DFT results

Na8ZrO6 (R-3) was studied in DFT (r2SCAN), where its volume per atom equals 13 Å³ per atom.

Within hybrid DFT (HSE06), K3TaS4 (I-43m) is found to have a volume per atom of 30 Å³ per atom. Measurements on K3TaS4 (Pnma) find a volume of 29.71 Å³/atom (293 K, diffraction).

Within r²SCAN+U+rVV10, SrMn2O4 (P-1) is found to have a volume per atom of 14 Å³ per atom.

La2Au2ZnSn (Pmc21) was studied in DFT (r2SCAN), where its volume per atom equals 25 Å³ per atom.

Within rev-vdW-DF2, CuSiO3 (copper metasilicate) (C2/c) is found to have a volume per atom of 10 Å³ per atom. In the lab, CuSiO3 (R-3) shows a volume of 15.50 Å³/atom (diffraction).

BaP6Te (P21/m) was studied in DFT (r2SCAN), where its volume per atom equals 31 Å³ per atom.

alpha-Fe2O3 (R-3c) was studied in DFT (r2SCAN), where its volume per atom equals 10 Å³ per atom. In experiments on it, the volume is 10.06 Å³/atom (diffraction).

Within r²SCAN+U, CeYb3ThO5 (R3m) is found to have a volume per atom of 15 Å³ per atom.

Within DFT (r2SCAN), Li4Ga3H12(BH4) (Cm) is found to have a volume per atom of 10 Å³ per atom.

Within DFT (PBE), MnO(SO4) (C2/c) is found to have a volume per atom of 12 Å³ per atom.

FeNiBe4 (P4/mmm) (nonmagnetic calculation) was studied in DFT (r2SCAN), where its volume per atom equals 8 Å³ per atom.

Cs2LiLaAs2 (Ibam) was studied in DFT (r2SCAN), where its volume per atom equals 36 Å³ per atom.

Ta2CrB2 (P4/mbm) was studied in DFT (r2SCAN), where its volume per atom equals 11 Å³ per atom.

Tm3TiBi5 (P63/mcm) was studied in r²SCAN+rVV10, where its volume per atom equals 26 Å³ per atom.

Within r²SCAN+rVV10, Y2Mg3PdSb4 (P-3m1) is found to have a volume per atom of 27 Å³ per atom.

NaSbSe2 (P63/mmc) was studied in r²SCAN+rVV10, where its volume per atom equals 26 Å³ per atom.